{"compound": "orthorhombic RbSrBi", "space_group": "Pnma", "method": "r2SCAN+rVV10", "bulk modulus [GPa]": 20}
{"compound": "cubic Ti2Ru3RhSi2", "space_group": "Pn-3m", "method": "DFT (r2SCAN)", "largest atomic moment [μB]": 0.44, "magnetisation [T]": 0.10, "size of the spin polarisation at Fermi level [%]": 41, "lead of parallel spins over the best other order [meV per magnetic atom]": 11}
{"compound": "UO3", "space_group": "P-1", "method": "r2SCAN+rVV10", "density [g/cm³]": 8.51, "cohesive energy [eV/atom]": 6.81, "expt.": "density = 8.73 g/cm³ (ε, triclinic)"}
{"compound": "tetragonal Mn2Ni2P2O", "space_group": "I4/mmm", "method": "r2SCAN+rVV10", "energy of formation [eV per atom]": -0.9}
{"compound": "orthorhombic MgZnTiO4", "space_group": "Imma", "method": "hybrid DFT (HSE06)", "theoretical band gap [eV]": 3.9}
{"compound": "orthorhombic CaNiSi", "space_group": "Pnma", "system": "spin polarization neglected", "method": "DFT (r2SCAN)", "density [g/cm³]": 4.14, "cohesive energy [eV/atom]": 4.31, "states at Fermi level [per eV per atom]": 0.58}
{"compound": "cubic RbNiCl3", "space_group": "Pm-3m", "method": "DFT-PBE", "largest atomic moment [μB]": 1.28, "magnetisation [T]": 0.00, "lead of parallel spins over the best other order [meV per magnetic atom]": -270, "expt.": "RbNiCl3 (P63/mmc): ordered moment = 1.3 μB (for Ni, neutron diffraction)"}
{"compound": "KTaF6", "space_group": "Fm-3m", "method": "hybrid DFT (HSE06)", "theoretical band gap [eV]": 8.8}